First-principles data

| compound | symmetry | case | lab value | theory | result |
|---|---|---|---|---|---|
| Hf2Nb2Ti3C7 | R-3m | Zr replacing Hf (Zr_{Hf}), 16.7% Zr substitution | - | DFT-r2SCAN | cell length a 3.165 Å; c-axis lattice parameter 54.09 Å; mean distance between the dopant and its 6 nearest neighbours 2.295 Å; relative variation of the volume per atom 0.237 % |
| AgCu2 | Cm | Co replacing Cu (Co_{Cu}) (site 3 of 6), 1-in-24 replacement | - | DFT-r2SCAN | cell length a 3.924 Å; b-axis lattice constant 3.919 Å; c-axis lattice parameter 15.85 Å; mean distance between the dopant and its 13 nearest neighbours 2.690 Å; relative variation of the volume per atom 0.158 % |
| LiInPb2O6 | R3 | Hg replacing In (Hg_{In}), 1-in-4 replacement | - | DFT-r2SCAN | cell length a 5.531 Å; c-axis lattice parameter 14.61 Å; mean distance between the dopant and its 6 nearest neighbours 2.292 Å; relative variation of the volume per atom 0.711 % |
| HfTiVSe6 | - | two-dimensional structure | - | DFT-r2SCAN | cell length a 3.593 Å; b-axis lattice constant 18.61 Å; separation of the outermost nuclei along the surface normal 3.168 Å |
| NbAsTe | C2/m | W substituting for Nb, 1 in 10 | - | DFT-r2SCAN | cell length a 6.497 Å; b-axis lattice constant 12.97 Å; c-axis lattice parameter 3.671 Å; mean distance between the dopant and its 9 nearest neighbours 2.798 Å; relative variation of the volume per atom -0.417 % |
| LiNbO3-type ZnGeO3 | - | Hf replacing Zn (Hf_{Zn}), 1-in-8 replacement | - | DFT-r2SCAN | cell length a 5.048 Å; c-axis lattice parameter 14.34 Å; mean distance between the dopant and its 3 nearest neighbours 2.028 Å; relative variation of the volume per atom 11.25 % |
| Ta2Co | I4/mcm | - | a = 6.116, c = 4.969 Å (diffraction) | DFT-r2SCAN | cell length a 6.080 Å; c-axis lattice parameter 4.965 Å; mass density 15.23 g/cm^3; average nearest-neighbor distance ⟨d_NN⟩ 2.559 Å; average distance d_avg from Ta to the 15 nearest atoms 2.970 Å |
| KZnSb | P63/mmc | - | a = 4.54, c = 10.5 Å | DFT-HSE06 | cell length a 4.548 Å; c-axis lattice parameter 10.66 Å; mass density 3.937 g/cm^3; average nearest-neighbor distance ⟨d_NN⟩ 2.997 Å; minimum interatomic distance 2.626 Å |